Calculations on In2GaP3 [Imm2] with DFT (PBEsol) (remark: without LO-TO splitting) yield a top optical phonon of 361 cm-1.

Calculations on RuCu2 [#225] with LAK (remark: doubtful: it includes the strain energy of another functional's geometry) yield an energy of formation of 0.7 eV/atom.

With DFT (PBEsol), we obtain for BaTiO3 [Amm2] (-1.6% biaxial strain in the (001) plane) a volume of 12 Å³/atom. In experiments on unstrained BaTiO3 (Amm2), the volume is 12.85 Å³/atom (diffraction).

Calculations on WMoIrO9 [#99] (under 12 GPa) with rSCAN (remark: doubtful: the average over energy may be far from the value at the Fermi level itself, and can even change the other way) yield a density of states within about 0.4 eV of the Fermi level of 0.227 states/eV per atom.

Calculations on CrMnP2S6 [C2] (+0.5% biaxial strain in the (001) plane) with vdW-DF yield a volume of 22 Å³/atom.

Calculations on FePdAs2Se2 [#4] (under 10 GPa) with DFT (PBEsol) yield a calculated band gap of 0.4 eV.

Calculations on YCuSe2 [#14] (-1.5% (100) biaxial strain) with DFT (PBEsol) yield a volume of 20 Å³/atom.

Calculations on Ga2AlBN4 [#6] (-3% biaxial (001) strain at constant perpendicular cell length) with HSE06@PBE yield a calculated smallest direct gap of 3.599 eV.